Calculated properties

## Bi1 Cr2 O5 (P21/c, No. 14)
r2SCAN meta-GGA results
density: 6.95 g/cm³
cohesive energy: 4.92 eV/atom

## Ga1 O8 Ta1 Ti2 (P21/m, No. 11)
r2SCANh results
formation energy: -3.02 eV per atom

## Ga4 Mn1(1 1 0) surface (Im-3m, No. 229)
r2SCAN meta-GGA results
surface energy: 1.31 J/m²

## C1 N4 Ti5 (I4/m, No. 87)
r2SCAN meta-GGA results
shear modulus: 203 GPa
Young's modulus: 494 GPa
measured: C1 N4 Ti5 (alloy, Fm-3m): Young's modulus = 451 GPa (298 K, sound velocity)

## Bi1 Mn1 O3 (P21/c, No. 14)
r2SCAN+U results
shear modulus: 58 GPa
Young's modulus: 150 GPa

## SrCa2C3O (Pnma)
r2SCAN meta-GGA results
volume: 15.6 Å³ per atom

## Cu1 O3 Sn1 (P63/mmc, No. 194)
r2SCAN+U results
remark: the magnetic order is undecided
net magnetic moment: 0.21 μB per atom

## Na1 O8 V3 (P21/m, No. 11)
r2SCAN+rVV10 results
bulk modulus: 62 GPa

## Ga2TeSe2 (Cc)
HSE06 hybrid DFT results
calculated band gap: 1.34 eV

## MnO (R-3m)
r2SCAN+U results
calculated least direct gap: 2.20 eV

## Bi3 Ca3 Rh1 (C2/m, No. 12)
r2SCAN meta-GGA results
net magnetic moment: 0.00 μB per atom

## Al1 Be2 Ge2 N5 (P21, No. 4)
r2SCAN meta-GGA results
density: 4.58 g/cm³
energy above competing phases: 10 meV/atom
cohesive energy: 5.22 eV/atom

## Ir6Ge (P4/mmm)
r2SCAN meta-GGA results
volume: 15.0 Å³ per atom

## Lu1 Os1 Pd1 (P1, No. 1)
r2SCAN meta-GGA results
density: 14.64 g/cm³
energy above competing phases: 145 meV/atom
cohesive energy: 6.05 eV/atom
states at Fermi level: 0.60 per eV per atom

## Bi2 K1 O12 Os2 Sc1 Ti1 (P1, No. 1)
HSE06 hybrid DFT results
calculated least direct gap: 1.98 eV
density: 7.57 g/cm³

## Be5 Co3 Pd4 (P4/mmm, No. 123)
r2SCAN meta-GGA results
formation energy: -0.41 eV per atom

## Be2 C4 Mo2 Zr1 (R-3m, No. 166)
r2SCAN meta-GGA results
net magnetic moment: 0.00 μB per atom

## CaAg2HfO4 (Pbcm)
r2SCAN meta-GGA results
formation energy: -2.32 eV per atom

## Co1 Fe2 Pt1 (P4/mmm, No. 123)
r2SCAN meta-GGA results
bulk modulus: 207 GPa

## Al2 C2 Mn3 V1 (P63/mmc, No. 194)
r2SCAN meta-GGA results
remark: the magnetic order is undecided
largest atomic moment: 2.48 μB
magnetisation: 0.93 T
size of the spin polarisation at Fermi level: 32 %
lead of parallel spins over the best other order: 4 meV per magnetic atom

## Mg2TiO3 (P-3m1)
r2SCAN+U results
largest atomic moment: 1.21 μB
magnetisation: 0.00 T

## Nb1 P5 Ti3 (P21/m, No. 11)
r2SCAN+rVV10 results
density: 4.68 g/cm³
energy above competing phases: 163 meV/atom
cohesive energy: 5.35 eV/atom
states at Fermi level: 0.66 per eV per atom

## F1 K1 Mn1 Mo1 O4 (C2/c, No. 15)
HSE06 hybrid DFT results
mean altermagnetic splitting in HSE06: 0.068 eV

## As1 F1 Ti2 (Pc, No. 7)
r2SCAN+rVV10 results
formation energy: -1.83 eV per atom